Calculated properties

HfThCl₈ (I4̄m2, No. 119)
functional: CAM-B3LYP+SOC
computed minimum direct band gap: 7.674 eV

Br₃F (Cmc2₁, No. 36), at 6 GPa
functional: DD-r2SCANH
computed minimum direct band gap: 3.093 eV

CaGeP2 (I-42d)
functional: DSH
computed minimum direct band gap: 2.397 eV

ordered Mg₀.₂₅Zn₀.₇₅O (Pm, No. 6)
functional: DSH
computed minimum direct band gap: 4.495 eV
observed: Mg0.25Zn0.75O (alloy, P63mc): band gap 3.83 eV (film, optical absorption)

Ag₂HgGeS₄ (I4̄2m, No. 121), -3% biaxial strain in the (001) plane
functional: GLLB-SC
computed minimum direct band gap: 1.219 eV

Rb₂AuBr (R3̄m, No. 166)
functional: HSE06
computed minimum direct band gap: 3.579 eV

Ag5BrI4 (I4/mmm), +2% biaxial strain in the (110) plane
functional: optB88-vdW
computed minimum direct band gap: 2.053 eV

Sr2CdP2 (Cmc21)
functional: DD-r2SCANH+SOC
computed minimum direct band gap: 1.910 eV